Calculated properties

KNaBeGeCl6 in R3, +1% biaxial strain in the (0001) plane
functional: DFT-PBEsol
conduction-band effective mass: 1.20 m₀

SnAlPd2 in #14, [001] axis strained by -2.4%, remaining dimensions unchanged
functional: BLYP
remark: doubtful
electronic density of states near the Fermi level (within about 0.4 eV): 0.277 states/eV per atom

Al5Ru3Ti in #44, pressurized to 10 GPa
functional: DFT-PBEsol
electronic density of states near the Fermi level (within about 0.2 eV): 0.415 states/eV per atom

CO2 in #136, P42/mnm starting geometry
functional: DFT (r2SCAN)
remark: doubtful: it includes the strain energy of another functional's geometry
relative energy vs. the R-3c polymorph: -1.27 meV per atom

PbGaBO4 in Pnma
functional: evGW0@PBEsol
calculated energy band gap: 4.67 eV

C20H16Br2 in #2, pressurized to 1.5 GPa
functional: vdW-DF3-opt1
conduction-band effective mass: 1.58 m₀

Ga2Co3Mn in #164, +1.2% strain applied along the [1-100] axis
functional: DFT (r2SCAN)
average transverse strain: -0.351 %

Al8P5Sb3 in Amm2
functional: DFT-PBEsol
mean atomic volume: 23.4 A^3/atom

AlIn5N4As2 in #156
functional: DFT-PBEsol
electronic density of states near the Fermi level (within about 0.4 eV): 0.179 states/eV per atom

BaSi2 in P4332, +1.5% biaxial strain in the (001) plane
functional: DFT-PBEsol
remark: without LO-TO splitting
maximum zone-center phonon frequency (no LO-TO splitting): 362 cm-1
measured: BaSi2 (orthorhombic, Pnma): highest zone-centre phonon = 486 cm⁻¹ (film, Raman microscopy)

Y5CsS8 in #12
functional: hybrid DFT (HSE06)
remark: doubtful: it includes the strain energy of another functional's geometry
ΔE_f: -2.26 eV per atom

RuCoNi2 in Imm2
functional: PET-OMat-S (machine-learned potential)
bulk modulus: 205 GPa